Calculated properties

cubic BiTaK2O6 in Fm-3m was studied in PBEsol, where its formation enthalpy equals -1.93 eV atom⁻¹.

Within PET-OMat-S+D3(BJ) (machine-learned potential), hexagonal AgRbSe in P63/mmc is found to have an incompressibility of 31 GPa.

Within PBEsol, orthorhombic ZrSi2C3 in Imm2 (uniaxial strain ∥ [010]: +3%) is found to have a volume per atom of 12.1 A^3/atom.

Within r2SCAN, orthorhombic Cu2GeSe3 in Imm2 (biaxially strained by -0.5% in the (010) plane) is found to have a volume per atom of 21.4 A^3/atom. Experiment gives unstrained Cu2GeSe3 (Cc) a volume of 21.48 Å³/atom (293 K, diffraction).

Al in Im-3m was studied in PBEsol, where its volume per atom equals 16.5 A^3/atom. In experiments on Al (Fm-3m), the volume is 16.41 Å³/atom (diffraction).

RbAuS in P-6m2 was studied in SCAN+rVV10, where its volume per atom equals 25.9 A^3/atom. Experimentally, RbAuS (Cmcm) has a volume of 29.63 Å³/atom (diffraction).

Within r2SCAN+D3(BJ), monoclinic SnW2S3Se3 in Cm ((001) in-plane biaxial strain of +1.6%, no out-of-plane cell relaxation) is found to have a calculated VBM–CBM gap of 0.34 eV.

Within PBEsol, tetragonal Cu4Pd in I4/m (uniaxial strain ∥ [001]: +2.25%) is found to have a lowest zone-centre optic mode frequency (negative when imaginary) of 149.3 cm⁻¹.

tetragonal Ga2PdCaGe in I4mm was studied in HSE12, where its calculated VBM–CBM gap equals 0.00 eV.

tetragonal Al4CuNi2 in I4/mmm (cell parameters taken from Ni2CuZn4) was studied in r2SCAN+rVV10, where its total magnetic moment per atom equals 0.00 μB per atom.

orthorhombic In2Cd3Zn2S8 in F222 was studied in PBEsol, where its calculated VBM–CBM gap equals 1.19 eV.

tetragonal Al3V4 in I4/mmm was studied in MS0, where its calculated VBM–CBM gap equals 0.00 eV.

monoclinic Rb2GeCl2Br4 in C2/m was studied in r2SCAN (remark: without LO-TO splitting), where its top zone-centre optical mode equals 288 cm⁻¹.

rhombohedral BiSnInPd3 in R3 (cell parameters taken from Au3InSnBi) was studied in MACE-MPA-0 (machine-learned potential), where its lowest zone-centre optic mode frequency (negative when imaginary) equals 30.81 cm⁻¹.

AuAg in I41/amd was studied in MS1, where its D(E) averaged from about 0.2 eV below to about 0.2 eV above E_F equals 0.274 states/eV per atom and its mean magnitude of the group velocity on the Fermi surface equals 11.86 10⁵ m/s.

Within r2SCAN+SOC, Ta2Co in I4/mcm (+1% biaxial strain in the (110) plane) is found to have a strain energy per atom of 3.023 meV/atom and a ⟨σ_∥⟩ (tension positive) of 2.959 GPa.

Within PET-OMat-S (machine-learned potential), orthorhombic Al2GaBSb4 in Pmm2 (remark: without LO-TO splitting) is found to have a top zone-centre optical mode of 492 cm⁻¹.

rhombohedral Sc2CuO in R3m was studied in r2SCAN, where its crystal density equals 4.832 g/cc, its average distance from each atom to its closest neighbor equals 2.367 angstrom, its a equals 3.169 angstrom, its c equals 20.09 angstrom and its avg. NN distance at the Cu site (12 neighbors) equals 2.944 angstrom.

BiZnAsO in R-3m was studied in mBEEF, where its electron band mass equals 0.17 m_0.

tetragonal CdLaHg4 in P4/mmm was studied in PBEsol, where its calculated VBM–CBM gap equals 0.00 eV.

Within PBEsol, monoclinic Sn2PdAg5Mg4 in Cm (remark: doubtful: the reference from which the result counts may be unsound) is found to have an excess enthalpy over a mechanical mixture of P-3m1 Mg2Pd3Sn and P-3m1 Mg2Ag3Sn of -11.34 meV/atom.

Within PBEsol, tetragonal Mg2NaRbP2 in P4mm (cell parameters taken from KNaMg2P2) (remark: without LO-TO splitting) is found to have a top zone-centre optical mode of 351 cm⁻¹.

rhombohedral La2Ge2Se in R-3m (at 2 GPa) was studied in PBEsol (remark: without LO-TO splitting), where its top zone-centre optical mode equals 212 cm⁻¹.

Within r2SCAN, VPt3 in Pm-3m is found to have a total magnetic moment per atom of 0.35 μB per atom. When it is measured, the saturation moment per atom is 0.0253 μB (Cu3Au type, atomically ordered).